Simulation summary

formula, symmetry, system, experiment, theory, remark, highest-frequency Γ mode without LO–TO splitting [cm-1]
NiTe, "P63/mmc, hexagonal", lattice fixed to that of PdTe, -, MACE-MPA-0 (machine-learned potential), without LO-TO splitting, 133
Sr2GaTaO6, "I4/m, tetragonal", +0.5% equibiaxial strain in (001), -, DFT (PBE), without LO-TO splitting, 803
BaSr2Ti3O9, "P-3m1, trigonal", -, -, SevenNet-l3i5 (machine-learned potential), without LO-TO splitting, 764
2H-InAs, -, -, "InAs (P63mc): highest zone-centre phonon = 217.2 cm⁻¹ (nanostructure, 78 K, Raman scattering)", DFT-LDA, without LO-TO splitting, 220
KNaSe, "P4/nmm, tetragonal", -, -, DFT (PBEsol), without LO-TO splitting, 192
2H-WSe2, P63/mmc, -1.2% biaxial strain in the (0001) plane, unstrained WSe2 (P63/mmc): highest zone-centre phonon = 310 cm⁻¹ (resonant Raman scattering), PBE+D3(BJ), without LO-TO splitting, 308
B2 TiRu, "Pm-3m, cubic", -1.6% equibiaxial strain in (110), -, DFT (PBEsol), without LO-TO splitting, 247
ordered Hf0.5Zr0.5N, "P4/mmm, tetragonal", pressurized to 6 GPa, -, SevenNet-0 (machine-learned potential), without LO-TO splitting, 386
1T-SnSSe, -, pressurized to 1.5 GPa, -, PBE+D3(BJ), without LO-TO splitting, 308
ScCu2GaO4, "C2/m, monoclinic", -, -, DFT (PBEsol), without LO-TO splitting, 692
SrTiO3, "Amm2, orthorhombic", -0.8% strain applied along the [100] axis, "unstrained SrTiO3 (cubic perovskite, Pm-3m): highest zone-centre phonon = 546.1 cm⁻¹ (single crystal, 300 K, FTIR reflectivity)", r2SCAN meta-GGA, without LO-TO splitting, 553
NdAu2Sn2, I4/mmm, -, -, MACE-MPA-0 (machine-learned potential), without LO-TO splitting, 202